We ran r²SCAN+rVV10 on rhombohedral graphite (C) (R-3m) and found that its volume is 8.7 Å³ per atom. In experiments on C (R-3m), the volume is 8.74 Å³/atom (diffraction). When NbTaSSe3 (P3m1, trigonal) is calculated with HSE12s, the calculated band gap is 0.00 eV. When SrCuBi (P-6m2) is calculated with HSE, the bulk modulus is 43 GPa. We ran HISS+SOC on AsTe2 (C2/m, monoclinic) and found that its calculated smallest direct gap is 0.482 eV. We ran HSE12s+SOC on ZrTa2Mo6 (P-31m) and found that its density of states within about 0.2 eV of the Fermi level is 0.532 states/eV per atom. We ran HSE on SbSO (I4/mmm, tetragonal) (under uniaxial strain of +1% in the [110] direction) and found that its lowest optical phonon at the zone centre (negative if imaginary) is -126.1 cm⁻¹. When TiKF5 (Immm, orthorhombic) is calculated with BLYP+U (remark: doubtful), the mean electron effective mass is 5.55 electron masses. We ran CAM-B3LYP on Rb2CdF2I2 (I4/mmm) (-1.5% biaxial strain in the (001) plane) and found that its calculated smallest direct gap is 6.404 eV. When BF2 (P2_1/c, monoclinic) (external pressure of 1 GPa) is calculated with HSE06+D3 (remark: without LO-TO splitting), the highest zone-center phonon frequency is 1432 cm⁻¹. When PbCdSn2Te3Se (Pmmm) is calculated with r²SCAN, the volume is 30.6 Å³ per atom. We ran EV93 on HfIn2MgO6 (R3, rhombohedral) (under uniaxial strain of -4.5% in the [11-20] direction) and found that its calculated band gap is 3.13 eV. We ran PET-MAD-S 1.6 (machine-learned potential) on Cd2Mg2STe3 (P3m1) (remark: without LO-TO splitting) and found that its highest zone-center phonon frequency is 302 cm⁻¹. We ran r²SCAN on cubic zinc sulfide (under uniaxial strain of +2% in the [110] direction) and found that its calculated band gap is 2.63 eV. In experiments on unstrained ZnS (β, F-43m), the band gap is 3.6 eV (0 K). When AuFeSc2C (P4/mmm, tetragonal) (external pressure of 4 GPa) is calculated with r²SCAN, the density of states within about 0.2 eV of the Fermi level is 0.593 states/eV per atom. We ran MACE-MPA-0 (machine-learned potential) on MoWSiGe3 (Cm, monoclinic) (under uniaxial strain of +1% in the [100] direction) (remark: without LO-TO splitting) and found that its highest zone-center phonon frequency is 308 cm⁻¹. When Pd4Ni (I4/mmm) is calculated with DFT-LDA, the density of states within about 0.2 eV of the Fermi level is 1.807 states/eV per atom, the spin polarisation near the Fermi level is -34.00 % and the largest spin moment on one atom is 0.814 μB. We ran GGA-PBEsol on 8H-silicon carbide (+3% strain along [1-100], no Poisson relaxation) and found that its lowest optical phonon at the zone centre (negative if imaginary) is 107.7 cm⁻¹, its mean electronic relative permittivity is 7.256 and its long-wavelength refractive index (mean over directions) is 2.694. Experimentally, unstrained SiC (phase not stated) has an electronic permittivity of 6.65 (298 K) and a refractive index of 2.68. We ran DFT-LDA on CrVSe2 (P-4m2, tetragonal) and found that its density of states within about 0.4 eV of the Fermi level is 0.316 states/eV per atom. We ran SCAN+rVV10 on AlGaIn2P4 (Pm, monoclinic) (-3% strain along [010], no Poisson relaxation) and found that its energy relative to the unstrained cell is 10.54 meV/atom and its uniaxial stress, positive in tension is -4.937 GPa. We ran GGA-PBEsol on Ta2HfAsP2 (Amm2) (on the lattice of Ta2NbAsP2) and found that its calculated band gap is 0.00 eV. When Sn6S3Te2Se (Cm) is calculated with GGA-PBEsol, the formation energy is -0.39 eV per atom. We ran GGA-PBEsol on LiThNS (R-3m) and found that its hole mass (harmonic mean over directions) is 1.035 m_e, its shear modulus (Hill average) is 50.44 GPa, its Young's modulus (Hill average) is 128.0 GPa, its elastic constant C11 is 175.5 GPa and its elastic constant C12 is 80.63 GPa. We ran r²SCAN on TiW2HfO8 (Imm2, orthorhombic) (lattice parameters set to HfZr2TiO8 values) (remark: doubtful) and found that its largest spin moment on one atom is 0.680 μB. When AgHfZn4 (P6/mmm) (on the lattice of MgHfZn4) is calculated with r²SCAN, the resistivity times mean free path, ρλ (along c) is 9.194 10⁻¹⁶ Ω m². We ran revM11 on Zn3MnTe4 (P-42m, tetragonal) and found that its calculated band gap is 6.48 eV. We ran GFN1-xTB (tight binding) on α-Ti (P63/mmc) (+2.4% biaxial strain in the (10-10) plane, other dimensions held) and found that its energy relative to the unstrained cell is 23.70 meV/atom and its mean in-plane stress, positive in tension is 7.444 GPa. When Ag6Mg4SrBa (P6/mmm, hexagonal) (+4.5% (10-10) biaxial strain, out-of-plane dimension fixed) is calculated with r²SCAN, the density of states within about 0.4 eV of the Fermi level is 0.450 states/eV per atom and the mean in-plane stress, positive in tension is 4.163 GPa. When Ag2SrSe2 (P-3m1, trigonal) is calculated with HSE, the formation energy is -1.03 eV per atom. When MgSnO3 (R3c) is calculated with GGA-PBEsol, the shear modulus (Hill average) is 90.56 GPa, the Young's modulus (Hill average) is 229.6 GPa, the elastic constant C11 is 293.8 GPa, the elastic constant C12 is 116.0 GPa and the elastic constant C13 is 101.3 GPa. We ran GGA-PBEsol on scheelite-type scandium vanadate (+2% (110) biaxial strain, out-of-plane dimension fixed) and found that its lowest optical phonon at the zone centre (negative if imaginary) is 156.7 cm⁻¹, its mean electronic relative permittivity is 6.055 and its long-wavelength refractive index (mean over directions) is 2.461. When potassium tellurite (Cc, monoclinic) is calculated with r²SCAN, the bulk modulus is 26 GPa. When WZrSe3Te (P3m1, trigonal) (external pressure of 4 GPa) is calculated with optB88-vdW, the volume is 22.7 Å³ per atom.